URu2Si2 (I4/mmm): theory against experiment

### Lattice constant c
| source | value | notes |
|---|---|---|
| expt. | 9.582 Å | body-centred tetragonal |
| expt. | 9.559 Å | diffraction |
| expt. | 9.584 Å | tetragonal ThCr2Si2-type, single crystal, 300 K, single-crystal X-ray diffraction |
| revPBE+D3 | 9.425 Å | calculated |
| r²SCAN+D4 | 9.521 Å | calculated |
| optB86b-vdW | 9.514 Å | calculated |
| r²SCANh | 9.543 Å | calculated |
| DFT-HSE06 | 9.517 Å | calculated |
| DFT-PBEsol | 9.474 Å | calculated |
| DFT-PBE | 9.569 Å | calculated |
| vdW-DF2 | 9.785 Å | calculated |
| DFT (LDA) | 9.406 Å | calculated |
| optB88-vdW | 9.558 Å | calculated |
| SCAN | 9.471 Å | calculated |
| PBE0 | 9.526 Å | calculated |
| BEEF-vdW | 9.592 Å | calculated |
| DFT-r2SCAN | 9.554 Å | calculated |

### Highest zone-center phonon (calculated without LO-TO splitting)
| source | value | notes |
|---|---|---|
| expt. | 434 cm⁻¹ | body-centred tetragonal, single crystal, 300 K, Raman scattering |
| expt. | 429.1 cm⁻¹ | body-centred tetragonal, single crystal, inelastic neutron scattering |
| PBE0 | 422 cm⁻¹ | calculated |
| r²SCAN+rVV10 | 428 cm⁻¹ | calculated |
| vdW-DF2 | 364 cm⁻¹ | calculated |
| RPBE | 426 cm⁻¹ | calculated |
| revPBE | 429 cm⁻¹ | calculated |
| r²SCAN+D4 | 426 cm⁻¹ | calculated |
| DFT-HSE06 | 418 cm⁻¹ | calculated |
| PBEsol, harmonic, on the crystal relaxed again in that | 467 cm⁻¹ | calculated |
| revPBE+D3 | 490 cm⁻¹ | calculated |
| DFT-PBEsol | 465 cm⁻¹ | calculated |
| DFT (LDA) | 475 cm⁻¹ | calculated |
| BLYP | 382 cm⁻¹ | calculated |
| DFT-PBE | 438 cm⁻¹ | calculated |
| DFT-r2SCAN | 416 cm⁻¹ | calculated |